{"compound": "Ca₂InO₆Sb", "space_group": "C2/m, #12", "method": "r²SCAN", "theoretical min. direct gap (incl. SOC) [eV]": 3.13, "observed": "Ca2InO6Sb (P21/c): band gap 4.5 eV (powder, diffuse reflectance)"}
{"compound": "Br₁₂Pb₇Te", "space_group": "R3̄, #148", "method": "r2SCAN+rVV10", "theoretical min. direct gap (incl. SOC) [eV]": 1.85}
{"compound": "SrRhNpO₆ (strontium rhodium neptunium oxide)", "space_group": "P3̄1c, #163", "method": "r²SCAN", "theoretical min. direct gap (incl. SOC) [eV]": 0.18}
{"compound": "Sr₄Ta₂O₉ (strontium tantalum oxide)", "space_group": "P2₁/c, #14", "method": "r²SCAN", "theoretical min. direct gap (incl. SOC) [eV]": 4.19}
{"compound": "Rb3LiTh2Te6", "space_group": "C2/m", "method": "r2SCAN+rVV10", "theoretical min. direct gap (incl. SOC) [eV]": 2.10}
{"compound": "Li₃Mg₂S₆Sb", "space_group": "C2/m, #12", "method": "r²SCAN", "theoretical min. direct gap (incl. SOC) [eV]": 1.42}
{"compound": "PtC₁₀N₂H₈Br₂Cl₂", "space_group": "P1̄, #2", "method": "r2SCAN+rVV10", "theoretical min. direct gap (incl. SOC) [eV]": 1.98}
{"compound": "Bi₂F₂Rb₂S₃", "space_group": "C2/m, #12", "method": "r2SCAN+rVV10", "theoretical min. direct gap (incl. SOC) [eV]": 1.12}
{"compound": "RbK₃In₂I₆ (rubidium potassium indium iodide)", "space_group": "C2/m, #12", "method": "r2SCAN+rVV10", "theoretical min. direct gap (incl. SOC) [eV]": 2.98}
{"compound": "Ba₂ZnBiAs (barium zinc bismuth arsenide)", "space_group": "P2₁/m, #11", "method": "r2SCAN+rVV10", "theoretical min. direct gap (incl. SOC) [eV]": 0.36}
{"compound": "(NH₄)₄(UO₂)₂(C₂O₄)₃(SCN)₂·2H₂O", "space_group": "P1̄, #2", "method": "r2SCAN+rVV10", "theoretical min. direct gap (incl. SOC) [eV]": 1.71}
{"compound": "K₂CaPbSb₂ (potassium calcium lead antimonide)", "space_group": "Ibam, #72", "method": "r2SCAN+rVV10", "theoretical min. direct gap (incl. SOC) [eV]": 0.44}